Calculated properties

formula, space group, case, theory, remark, result, experimental value
monoclinic Hg4STe3, "Cm, No. 8", -, optB88-vdW, -, average volume per atom 32.6 Å^3/atom, -
rhombohedral Ta2CaBa2O8, "R-3m, No. 166", -, WC, -, average volume per atom 16.4 Å^3/atom, -
LiSrAs, P63/mmc, -, SevenNet-l3i5+D3(BJ) (machine-learned potential), -, polycrystalline shear modulus in the Voigt-Reuss-Hill approximation 30.07 GPa; Hill Young's modulus EH 73.79 GPa; C11 94.82 GPa; C12 24.93 GPa; C13 30.06 GPa; C33 56.11 GPa, -
trigonal CV2, "P-3m1, No. 164", uniaxially strained by -1.2% along [11-20], HSE, -, N(E) within ~0.2 eV of EF 0.259 states/eV per atom; strain-induced change in total energy 0.620 meV/atom; uniaxial stress σ (positive in tension) -3.017 GPa, -
tetragonal Zr4C3N, "P4/mmm, No. 123", -, PET-MAD-S 1.6 (machine-learned potential), -, incompressibility 213 GPa, -
orthorhombic CuLaBaS3, "Cmcm, No. 63", -, SevenNet-l3i5 (machine-learned potential), -, frequency of the lowest Γ-point optical mode (negative values denote imaginary frequencies) 49.11 cm-1, -
Ti2In, P63/mmc, -, MACE-MPA-0 (machine-learned potential), -, polycrystalline shear modulus in the Voigt-Reuss-Hill approximation 57.74 GPa; Hill Young's modulus EH 148.7 GPa; C11 204.2 GPa; C12 105.6 GPa; C13 49.38 GPa; C33 232.4 GPa, -
tetragonal TaP, "I41md, No. 109", "(001)-plane biaxial strain: +1.6%, cell clamped out of plane", LDA, without LO-TO splitting, top zone-centre optical mode 400 cm-1, "unstrained TaP (non-centrosymmetric body-centred tetragonal (NbAs type), I41md): highest zone-centre phonon = 410.9 cm⁻¹ (single crystal, 300 K, polarized micro-Raman)"
Pb3Si2C3, Fmm2, -, r²SCAN, without LO-TO splitting, top zone-centre optical mode 910 cm-1, -
monoclinic AgSrO2, "C2/m, No. 12", uniaxially strained by +1.2% along [001], r2SCAN+D3(BJ), doubtful, average high-frequency dielectric constant 9.329; polarization-averaged long-wavelength refractive index 3.054, -
orthorhombic InFe2B2, "Cmmm, No. 65", -, HSE, -, average volume per atom 10.7 Å^3/atom, -
trigonal Au9V2Nb, "P-3m1, No. 164", -, optB86b-vdW, doubtful: it includes the strain energy of another functional's geometry, mixing enthalpy with respect to Pm-3m VAu3 and Pm-3m NbAu3 -0.799 meV/atom, -